[rSCAN] ZrTiS4 [P-4m2], at 2 GPa: calculated lowest direct bandgap = 0.571 eV
[r2SCAN+D3(BJ)] cubic SrTiO3 [Pm-3m], +2% uniaxial strain along [001] (remark: without LO-TO splitting): highest optical phonon frequency at Γ = 543 cm-1; vs experimental value: unstrained SrTiO3 (cubic perovskite, Pm-3m): highest zone-centre phonon = 546 cm⁻¹ (earlier experimental reports)
[PBE+D3(BJ)] MgB2Cl8 [P-3m1], on the lattice of MgB2Br8 (remark: doubtful): directionally averaged hole effective mass (harmonic mean) = 3.844 m₀
[WC] SrCu2Ga [R-3m], +1% uniaxial strain along [0001], other dimensions held: density of electronic states g(E) within roughly 0.2 eV on either side of the Fermi level = 0.478 states/eV per atom, mean Fermi velocity ⟨vF⟩ = 6.370 10⁵ m/s
[MACE-MPA-0 (machine-learned potential)] Ag5In3Sb4 [Pmm2], +0.8% biaxial strain in the (001) plane: E(ε) − E(0) = 0.398 meV atom⁻¹, avg. in-plane stress (+ = tension) = 0.311 GPa
[DFT-PBEsol] silicon carbide (SiC) [I-4m2], +1% biaxial strain in the (001) plane: atomic volume = 10.7 A^3/atom; vs experimental value: unstrained SiC (R3m): volume = 10.34 Å³/atom (diffraction)
[DFT-PBEsol] B3Sb2As [Imm2], +1.5% biaxial strain in the (001) plane (remark: doubtful): static εr = 11.7
[DFT-PBE] Ba3Ti3O8 [C2/m], +1% uniaxial strain along [100]: atomic volume = 14.5 A^3/atom